First-principles data

formula; space group; method; bulk modulus K [GPa]; measured
InAlGa₃Sb₅ (indium aluminum gallium antimonide); Pm, monoclinic; PET-OMat-S (machine-learned potential); 41; -
Lu₃ScGa₂Al₂O₁₂; R3, rhombohedral; PBE; 150; -
BaTeO₄; I4₁/a, tetragonal; PBEsol; 62; -
Se; Pm3̄m, cubic; rev-vdW-DF2; 72; Se (P3121): bulk modulus 7.9 GPa (298 K, isothermal, crystalline)
Ir3PtAg4; P-6m2; PET-OMat-S (machine-learned potential); 183; -
coloradoite (HgTe); -; AM05; 39; bulk modulus 42.3 GPa
Ni-Au-Sn compound NiAuSn₈; C222, orthorhombic; PBE; 54; -
Pd; Fm-3m; MEAM (force field); 196; bulk modulus 181 GPa
Mg₂SnSiN₄; I4̄, tetragonal; PET-OMat-S (machine-learned potential); 141; -
Hf₄ZrSe₁₀ (hafnium zirconium selenide); P3̄m1, trigonal; PET-OMat-S+D3(BJ) (machine-learned potential); 40; -
Sc₂ZnSnO₆ (scandium zinc tin oxide); R3, rhombohedral; PBEsol; 169; -
AlIn₃AsSb₃; Amm2, orthorhombic; PET-OMAD-S (machine-learned potential); 44; -
MgGe2O5; Cmcm; rigid-ion Morse (force field); 182; -
WMoN₂ (tungsten molybdenum nitride); P3m1, trigonal; PET-OMAD-S (machine-learned potential); 273; -
zinc-blende GaSb; -; PET-OMAD-S (machine-learned potential); 48; bulk modulus 56.14 GPa (298 K, isothermal)
Hf3TiSe8; C2/m; PET-MAD-S 1.6+D3(BJ) (machine-learned potential); 36; -
Na-Y-Bi compound NaYBi; I4/mmm, tetragonal; MACE-MPA-0 (machine-learned potential); 35; -
MgHgZn₂S₄ (magnesium mercury zinc sulfide); P3m1, trigonal; PBEsol; 67; -
LiAg₂NbS₄ (lithium silver niobium sulfide); P4̄2m, tetragonal; PBEsol; 21; -
TaNbAs3P; Cm; MACE-MPA-0 (machine-learned potential); 147; -
HfZrGe₂O₈; I4̄m2, tetragonal; LDA; 226; -
Si5CGe4; I-4m2; GFN1-xTB (tight binding); 95; -
ScAlTaNbO8; P2; MACE-MPA-0 (machine-learned potential); 184; -
HfGeSi₄N₈; Pm, monoclinic; MACE-MPA-0 (machine-learned potential); 184; -
Li₈SeS₃; Pm3̄m, cubic; PBE; 39; -
MoGeSi; Pnma, orthorhombic; MACE-MPA-0 (machine-learned potential); 191; -
Ti-W-Ag-Cu compound TiWAgCu₂; I4mm, tetragonal; PET-OMat-S (machine-learned potential); 144; -
Ga₄SbP₃; P4̄3m, cubic; PBEsol; 73; -
SnSi₂GeO₈; Pm, monoclinic; PBE; 224; -
AlInO₃ (aluminum indium oxide); R32, rhombohedral; SevenNet-l3i5+D3(BJ) (machine-learned potential); 197; -
Cd3SSeTe; P3m1; PET-OMat-S (machine-learned potential); 43; -
Cd₂Hg₄S₃Te₃; P3m1, trigonal; PBEsol; 48; -